cristobalite-type GeO2(100) slab in P4_12_12, 12.5 Å thick film / sX-LDA / calculated smallest direct gap 4.983 eV; vs expt.: bulk GeO2 (rutile, P42/mnm): band gap = 4.68 eV (10 K, optical absorption)
AuAg4In(11-20) slab in P3m1, 5.9 Å thick film / HSEsol (remark: doubtful) / density of states within about 0.2 eV of the Fermi level 0.253 states/eV per atom
Sc4Cu2ZnAl in R-3m, neutral Zn vacancy, supercell of 32 atoms / optB88-vdW / density of states within about 0.4 eV of the Fermi level 0.949 states/eV per atom
Nb2MoCrN4 in Pm / PBEsol+DMFT / largest lasting moment of a d shell in the paramagnet 2.255 μB / largest instantaneous moment of a d shell 2.697 μB
CsAuC2 in P4/mmm / r2SCAN+D3(BJ) / calculated widest gap near the Fermi level 2.015 eV / calculated gap between filled and empty levels 2.015 eV
Au2Cu3 in P4/m, Ni substituting for Au, 1 in 12 / r2SCAN+rVV10 (remark: doubtful: it includes the strain energy of another functional's geometry) / substitution energy 0.32 eV
Ga5Al3Sb8 in Cm, Si substituting for Al (site 2 of 3), 1 in 6 / OFR2 (remark: doubtful: it includes the strain energy of another functional's geometry) / substitution energy 1.42 eV
TiTaRu2 in Cmmm, substitutional Hf impurity at the Ti site (site 2 of 2), 1 out of 6 / r2SCAN+D3(BJ) / substitution energy 0.22 eV